First-principles data

r2SCAN+rVV10 gives WMo2Te6 (space group P-6m2) a unit-cell edge length a of 3.544 Å, a cell length c of 22.05 Å, a density of 7.903 g/cm³ and an average nearest-neighbor distance of 2.724 Å.

RS-DDH gives MgCdZn4S6 (space group P3m1) a calculated minimum direct energy gap of 3.103 eV.

r2SCAN gives MgZn3S3Te (space group R3m) an enthalpy of formation of -0.90 eV/atom.

PBEsol gives MgPb3Se3Te (space group Pmm2) a lowest photon energy hν with α ≥ 10 μm⁻¹ of 1.342 eV, a reflectivity R(λ = 589 nm) of 55.61 %, a RI at 589 nm of 5.766, an Im(ñ) at 589 nm of 2.486, a RI at 193 nm of 1.371 and an Im(ñ) at 193 nm of 1.720.

r2SCAN+D3(BJ) predicts that In3Te4 (space group R-3m) (+0.8% uniaxial strain along [1-100]) has a density of electronic states g(E) within roughly 0.2 eV on either side of the Fermi level of 0.193 states/eV per atom, a ΔE vs. the undeformed cell of 0.382 meV per atom and an applied uniaxial stress (σ > 0 for tension) of 0.486 GPa.

LAK predicts that CaOsN3 (space group Cmcm) has a density of electronic states g(E) within roughly 0.2 eV on either side of the Fermi level of 0.400 states/eV per atom.

rVV10 gives VSn2PtSe8 (space group P3m1) a unit-cell edge length a of 3.821 Å, a cell length c of 23.04 Å, a density of 6.357 g/cm³, an average nearest-neighbor distance of 2.668 Å, a shortest V nearest-neighbour distance of 2.588 Å and a maximum first-shell bond length around vanadium of 2.614 Å.

rVV10 gives C6Cl2N4S2 (space group P21/c) (at 6 GPa) a calculated bandgap of 0.46 eV.

In experiments on AgScO2 (R-3m), the optical gap is 3.8 eV (powder, diffuse reflectance). HSE06 gives delafossite AgScO2 a calculated bandgap of 3.54 eV.

In the lab, CaV2O6 (C2/m) shows a formation enthalpy of -2329.3 kJ/mol (single crystal, 298 K). LDA predicts that CaV2O6 (space group P-31m) (remark: doubtful: it includes the strain energy of another functional's geometry) has an enthalpy of formation of -2.85 eV/atom.

PBEsol predicts that Hg2SnGeSb3P (space group P1) (at 2 GPa) has a density of electronic states g(E) within roughly 0.2 eV on either side of the Fermi level of 0.044 states/eV per atom.

SevenNet-l3i5 (machine-learned potential) gives Rh3Co (space group Pm-3m) (-1.5% uniaxial strain along [110]) a ΔE vs. the undeformed cell of 2.900 meV per atom and an applied uniaxial stress (σ > 0 for tension) of -4.787 GPa.

optB88-vdW gives Hg2Zn5S7 (space group I-4m2) (remark: doubtful: it includes the strain energy of another functional's geometry) an enthalpy of formation of -0.71 eV/atom.

PBEsol gives TiMnSb (space group P4/nmm) a calculated bandgap of 0.00 eV.

MACE-MPA-0 (machine-learned potential) predicts that YBi (space group Pm-3m) has a volume per atom of 29.8 A^3/atom.

SevenNet-0 (machine-learned potential) predicts that BaRhCoSnSi (space group Imm2) has a B_0 of 58 GPa.

LDA predicts that Fe6PtGe (space group P4/mmm) has a magnetic moment of 1.61 μ_B/atom.

r2SCAN gives YCu2AlGa (space group I4mm) (at 5 GPa) a volume per atom of 16.3 A^3/atom.

PBEsol predicts that Ti5Cd2 (space group C2/m) (on the lattice of Ti5In2) has a density of electronic states g(E) within roughly 0.2 eV on either side of the Fermi level of 1.358 states/eV per atom.

HSE06+D3 predicts that I2Br (space group C2) (+1% uniaxial strain along [100]) (remark: doubtful: it relaxed to a cell whose proportions differ from the given one's by over 8%) has a calculated minimum direct energy gap of 2.557 eV, a directional harmonic mean hole mass ⟨1/m_h*⟩⁻¹ of 1.510 m0, a ΔE vs. the undeformed cell of -0.018 meV per atom and an applied uniaxial stress (σ > 0 for tension) of 0.019 GPa.

LDA gives pyrite-type SiN2 (-1.2% uniaxial strain along [001]) (remark: doubtful) a directional harmonic mean hole mass ⟨1/m_h*⟩⁻¹ of 0.718 m0.

MACE-MPA-0 (machine-learned potential) gives PtCoAl (space group C2/m) a volume per atom of 13.4 A^3/atom.

HSE06 predicts that ordered Si0.125Ge0.875 (space group P-4m2) has a calculated bandgap of 0.88 eV.

LDA predicts that HfFe5 (space group F-43m) (-1% biaxial strain in the (001) plane) has a magnetic moment of 1.50 μ_B/atom.

r2SCAN gives CuSnSb2 (space group I-42d) (-0.75% biaxial strain in the (001) plane) a relative change in the (001) interplanar spacing of 1.128 %.

rev-vdW-DF2 gives GeBiTe3 (space group R-3) (on the lattice of GeSbTe3) (remark: doubtful: the gap is so narrow that the bands may be crossed or inverted) a calculated bandgap of 0.11 eV.

PBEsol gives Mn5Fe2Ni7 (space group P4/mmm) (+1.2% biaxial strain in the (001) plane) a volume per atom of 11.7 A^3/atom.

r2SCAN predicts that Sr4CuAg3Zn2 (space group Cm) (+2% biaxial strain in the (001) plane) has a maximum first-shell bond length around strontium of 4.076 Å and a relative change in the (001) interplanar spacing of -1.081 %.

HSE06+D3(BJ) predicts that CH3F2NOS (space group P-1) (at 2 GPa) (remark: doubtful) has a directional harmonic mean hole mass ⟨1/m_h*⟩⁻¹ of 4.961 m0.

r2SCAN gives FeSi-type CrSi (-1.5% biaxial strain in the (110) plane) (remark: doubtful) a ΔE vs. the undeformed cell of 7.744 meV per atom.

MS2 gives Ta7Co (space group Pm-3) a density of electronic states g(E) within roughly 0.2 eV on either side of the Fermi level of 0.973 states/eV per atom.

r2SCAN predicts that Li3MgCr2Pd18 (space group I4mm) (remark: not the ground state) has a magnetic moment of 0.26 μ_B/atom.